Calculated properties

We ran r²SCAN on Co2Si-type Pd2Sn and found that its heat of formation is -0.52 eV per atom.

We ran HSE on MgCdSi2As4 (space group I-4, tetragonal) and found that its computed minimum direct band gap is 1.90 eV.

When Fe7InN2 (space group Fm-3m, cubic) is calculated with r²SCAN, the mean atomic volume is 11.4 Å3/atom.

When interstitial H in HfNb2C2 (space group Immm, orthorhombic) is calculated with r²SCAN, the interstitial hydrogen binding energy is 0.56 eV, the effective volume of one added hydrogen atom is -0.7 Å^3 and the H-induced change in net cell magnetic moment (one atom added) is 0.00 μ_B.

We ran optB86b-vdW on PSe2 (space group C2) and found that its mean atomic volume is 25.1 Å3/atom.

We ran rev-vdW-DF2 on PbSi15F64 (space group P-43m) and found that its heat of formation is -3.10 eV per atom.

When WSiO5 (space group C2/c, monoclinic) is calculated with HSE, the heat of formation is -2.21 eV per atom.

When the (10-10) surface of Nd6Ge3S14 (space group P3) is calculated with r²SCAN+rVV10, the surface formation energy is 0.69 J/m².

When interstitial He in discandium carbide (Sc2C) (space group P-3m1, trigonal) is calculated with r²SCAN, the He-induced change in net cell magnetic moment (one atom added) is 0.86 μ_B.

We ran r²SCANh on Ga16SbAs11P4 (space group I-42m, tetragonal) and found that its total magnetic moment per atom is 0.00 Bohr magnetons per atom.

When ordered Mg0.25Cd0.75S (space group Pmn21, orthorhombic) is calculated with r²SCAN+rVV10, the crystal density is 4.18 g/cm³, the E_hull (compound itself excluded from the hull) is 12 meV atom⁻¹ and the cohesive energy of the solid is 3.26 eV per atom.

When La2CuTe4 (space group P21, monoclinic) is calculated with HSE, the computed band-gap energy is 0.00 eV.

When α-manganese monosulfide (start: HSE06) is calculated with DFT (HSE06), the Eg (HSE06 starting point for G₀W₀) is 2.83 eV.

When Er2CO(10-14) surface (space group R-3m, rhombohedral) is calculated with r²SCAN (remark: on (10−14), next to Er), the r2SCAN activation energy for H2 dissociation from the gas phase is 0.025 eV, the kinetic barrier to dissociation of surface-bound H2 with the r2SCAN meta-GGA is 0.18 eV and the ETS for H2 dissociation in r2SCAN is 0.02 eV.

We ran r²SCAN on mertieite-II (Pd8Sb3) and found that its mean atomic volume is 16.7 Å3/atom. As measured, it has a volume of 16.37 Å³/atom (diffraction).

When orthorhombic GdTiO3 (bands: r2scan, kelvin: 600) is calculated with r²SCAN+DMFT on the frontier bands at 600 K, paramagnetic, the Eg from paramagnetic frontier-band DMFT is 1.7 eV and the persistent local magnetic moment along one axis in the paramagnetic state (frontier-band DMFT) is 1 μ_B.

When CaCuVO4(OH) (space group P212121, orthorhombic) is calculated with r²SCAN, the elongation of the equilibrium crystal shape is 1.04, the degree of flatness of the equilibrium particle shape is 1.19, the percentage of total facet area from the dominant form in the equilibrium morphology is 30 %, the average surface energy γ_avg of the Wulff particle is 0.75 J/m², the formation energy of a 5 nm nanoparticle is -2.135 eV per atom and the sphericity (Wulff construction) is 0.91.

When Ba7SnW16O48 (space group Cm) is calculated with r²SCAN, the crystal density is 7.31 g/cm³, the E_hull (compound itself excluded from the hull) is 77 meV atom⁻¹ and the cohesive energy of the solid is 6.38 eV per atom.

We ran r²SCAN on a neutral vacancy on the Rh sublattice in MnRh4 (space group I4/m, tetragonal) and found that its total magnetic moment change ΔM upon vacancy formation is 0.12 μ_B.

We ran r²SCAN on Sr6Al7O16(310) surface (space group I-43d, cubic) and found that its surface formation energy is 1.14 J/m².

We ran RPA, on RPBE's structures on fcc copper(111) surface (sites: 1) (remark: relaxed again to a volume 10% larger than its try's) and found that its E_ads(H) from the RPA is -0.29 eV, its E_ads(Cl) from the RPA is -1.18 eV and its adsorption energy difference (H minus Cl) in the random phase approximation is 0.89 eV.

When potassium metathiosilicate (K2SiS3) (space group P-1, triclinic) is calculated with HSE, the total magnetic moment per atom is 0.00 Bohr magnetons per atom.

When AgCd2InS4 (space group I-42m, tetragonal) is calculated with r²SCAN+rVV10, the mean atomic volume is 24.6 Å3/atom.

We ran r²SCAN+rVV10 on D019 WIr3 (space group P63/mmc) and found that its crystal density is 22.04 g/cm³, its E_hull (compound itself excluded from the hull) is -67 meV atom⁻¹, its cohesive energy of the solid is 8.17 eV per atom and its total density of states (TDOS) at EF is 0.49 per eV per atom.

We ran r²SCAN+rVV10 on FeAl31Bi16P16 (space group C2, monoclinic) and found that its shear elastic modulus is 36 GPa and its Young's modulus is 91 GPa.

We ran r²SCAN on interstitial S in γ-Nb4N3 (space group I4/mmm) and found that its interstitial sulfur binding energy is -0.81 eV, its effective volume of one added sulfur atom is 13.5 Å^3 and its S-induced change in net cell magnetic moment (one atom added) is 0.00 μ_B.

We ran r²SCAN on the (110) surface of Zr4CoAg (space group P4/mmm) (slab: large) and found that its r²SCAN ΔE_ads(F) is -2.881 eV.

When cubic titanium(IV) sulfide (space group Fd-3m, cubic) is calculated with r²SCANh, the computed band-gap energy is 0.27 eV. Experimentally, TiS2 (C6 (CdI2 type), P-3m1) has an optical gap of 0.7 eV (298 K, near-stoichiometric, slightly Ti-rich).

We ran r²SCANh on LiHf2N3 (space group Cmcm, orthorhombic) and found that its total magnetic moment per atom is 0.00 Bohr magnetons per atom.

We ran r²SCAN on IrS4 (space group C2/m) and found that its computed band-gap energy is 1.40 eV.

When a neutral Pd vacancy in Sr2Pd12Si7 (space group P-6) (Pd-rich) is calculated with r²SCAN, the formation energy E_f is 1.79 eV.

We ran r²SCAN+rVV10 on tetragonal spinel lithium zinc niobate and found that its bulk modulus B is 128 GPa.